According to DFT (r2SCAN), a neutral Ge vacancy defect (site 1 of 2) in monoclinic GeSi2N4 [#6] (42-atom supercell) has a net μ_spin per cell of 4 μ_B and a maximum spin magnetic moment on a single atom of 0.792 μ_B.
According to MACE-MPA-0+D3(BJ) (machine-learned potential), rhombohedral InScO3 [#155] has a C44 of 70.76 GPa, a polycrystalline Poisson's ratio ν (Hill average) of 0.316, a speed of sound (longitudinal, polycrystalline) of 6.832 km/s, an aggregate shear-wave velocity VS of 3.545 km/s and a Debye temperature from elastic constants of 510.2 K.
At the HSE06@PBE level, the (010) surface of orthorhombic GaIn2P2As [#44] (film thickness 6.1 Å) shows an ionization potential (IP) of 5.23 eV.
At the DFT (PBE) level, the (110) surface of cubic FeCo2Si [#225] (film thickness 7.9 Å) shows a magnetization M of 1.26 Bohr magnetons per atom.
At the DFT (PBEsol) level, the (110) surface of rock-salt magnesium telluride (film thickness 16.7 Å) shows a surface energy per unit area of 0.57 J m⁻².
At the PET-OMAD-S (machine-learned potential) level, the (100) surface of monoclinic AgKSb2S4 [#5] (film thickness 6.8 Å) shows a surface energy per unit area of 0.10 J m⁻².
According to HSEsol, MnFeSSe [Pmm2] has a magnetization M of 1.74 Bohr magnetons per atom.
At the DFT (PBEsol) level, Ru on the Fe site (next to 8 Fe and 4 Pt) in tetragonal PdPtFe6 [#123] (doped with 4.17% ruthenium) shows a cell length a of 3.688 Å, a unit-cell edge length c of 7.293 Å, an average distance from the dopant site to its 12 nearest neighbors of 2.597 Å and a relative variation of the volume per atom of 0.171 %.
According to DFT (PBE), tetragonal ordered NaBr0.5Cl0.5 [#123] has an aggregate shear-wave velocity VS of 2.190 km/s and a Debye temperature from elastic constants of 246.9 K.
According to r²SCAN0, a neutral N vacancy defect (next to 3 Si) in rhombohedral Zr3Si3N8 [#146] (28-atom supercell) (remark: doubtful: the k-mesh, or the interpolation on it, may be too coarse) has a computed largest Eg near the Fermi energy of 1.911 eV, a net μ_spin per cell of 0.499 μ_B and a maximum spin magnetic moment on a single atom of 0.044 μ_B.
According to DFT (r2SCAN), monoclinic SnGe2N4 [#11] has a cell length a of 8.267 Å, a unit-cell edge length b of 3.187 Å and a unit-cell edge length c of 8.340 Å.
According to PET-OMAD-S (machine-learned potential), NaTl-type ZnLi has a formation energy of -0.20 eV atom⁻¹.
At the DFT (LDA) level, rhombohedral ReMo [#166] shows an electronic DOS in a window of about ±0.2 eV centered on the Fermi energy of 0.929 states/eV per atom and a Fermi velocity averaged over the Fermi surface of 6.301 10⁵ m/s.
According to hybrid DFT (HSE06), Pb on the In site (next to 1 As and 3 P) in trigonal In6SbAs2P3 [#157] (doped with 5.56% lead) (remark: doubtful: the step to a band edge, which was taken from another method's bands, may not hold here) has a computed E_LUMO − E_HOMO of 0.000 eV.
At the DFT (PBEsol) level, Y on the Th site in tetragonal ThSbTe [#129] (1 in every 8 substituted) shows a substitutional energy of -0.52 eV.
According to DFT (r2SCAN), tetragonal Zr5Te4 [#87] has an electronic DOS in a window of about ±0.2 eV centered on the Fermi energy of 0.584 states/eV per atom.
According to DFT (r2SCAN), Cd on the Sn site (site 1 of 2) in orthorhombic Sn2Ag5Zr [#25] (1 in every 8 substituted) has a cell length a of 4.736 Å, a unit-cell edge length b of 5.995 Å, a unit-cell edge length c of 5.484 Å, an average distance from the dopant site to its 12 nearest neighbors of 2.985 Å and a relative variation of the volume per atom of -1.066 %.
According to DFT (PBEsol), the (100) surface of orthorhombic Si3GeSn2 [#44] (8.2 Å thick hydrogen-passivated film) has a surface energy γ relative to the bulk crystal and gas-phase H2 of 0.249 J m⁻².
At the DFT (PBEsol) level, the (100) surface of orthorhombic ordered Ba0.5Sr0.5O2 [#31] (film thickness 10.1 Å) shows an average nearest-neighbour interatomic distance of 1.847 Å, a film thickness measured between the outermost atomic centers of 7.710 Å and a shortest interatomic contact of 1.486 Å.
According to DFT (LDA), a sheet of Hf2S2SeTe [Pm] (2 layers) (remark: doubtful) has a WF of 5.21 eV.
According to AM05, a neutral Mn vacancy defect (10-fold site) in hexagonal BiSnMn6 [#187] (24-atom host supercell, chemical potentials taken from the elemental phases) (remark: doubtful: it includes the strain energy of another functional's geometry) has a defect formation enthalpy ΔHf of 0.73 eV.
According to MACE-MPA-0 (machine-learned potential), tetragonal AlGaSc2N4 [#123] (remark: without LO-TO splitting) has a highest Γ-point phonon frequency of 670 cm-1.
According to DFT (PBEsol), a (101) slab of TlNi2S2 (roughly 7 Å in thickness, outermost S sites occupied by O) has an average nearest-neighbour interatomic distance of 2.125 Å, a thickness between the outermost atoms of 5.701 Å and a nearest-neighbour distance from a substitution site to the rest of the slab of 1.876 Å.
According to HSE06@PBE, the (11-20) surface of trigonal magnesium germanium nitride [#156] (film thickness 4.9 Å) has a computed minimum direct band gap of 1.852 eV. In experiments on MgGeN2 (Pna21), the band gap is 4.28 eV (film, optical transmittance).
At the DFT (PBEsol) level, a neutral Ga vacancy defect in rhombohedral Al2GaScO6 [#146] (40-atom supercell) shows a net μ_spin per cell of 3 μ_B and a maximum spin magnetic moment on a single atom of 0.421 μ_B.
According to MACE-MPA-0+D3(BJ) (machine-learned potential), the (010) surface of monoclinic ordered GaP0.8As0.2 [#8] (film thickness 5.9 Å) has a surface energy per unit area of 0.97 J m⁻².
At the DFT (r2SCAN) level, Fe on the W site in trigonal WTaSSe3 [#156] (1 in every 4 substituted) shows an electronic DOS in a window of about ±0.4 eV centered on the Fermi energy of 0.482 states/eV per atom, a spin polarisation of the electronic states near the Fermi level of 24.11 %, a net μ_spin per cell of 1.928 μ_B and a maximum spin magnetic moment on a single atom of 2.855 μ_B.
At the PBE0@PBE level, the (11-20) surface of RbO3Br [R3m] (9.2 Å film) shows an ionization potential (IP) of 8.12 eV.
According to DFT (LDA), monoclinic SnSiS2Te2 [#6] has an electronic DOS in a window of about ±0.2 eV centered on the Fermi energy of 0.375 states/eV per atom.
According to DFT (PBEsol), the (100) surface of orthorhombic HgMg2 [#62] (film thickness 9.2 Å) has an average nearest-neighbour interatomic distance of 2.883 Å, a film thickness measured between the outermost atomic centers of 7.835 Å and a shortest interatomic contact of 2.813 Å.
At the DFT (PBE) level, O on the N site (site 5 of 6) in trigonal AlInScN3 [#156] (1 in every 24 substituted) shows a cell length a of 3.139 Å, a unit-cell edge length c of 15.46 Å, an average distance from the dopant site to its 6 nearest neighbors of 2.269 Å and a relative variation of the volume per atom of -0.159 %.
According to DFT (PBEsol), the (100) surface of tetragonal Cu2AgCl3 [#119] (film thickness 7.5 Å) has an average nearest-neighbour interatomic distance of 2.277 Å, a film thickness measured between the outermost atomic centers of 6.483 Å and a shortest interatomic contact of 2.179 Å.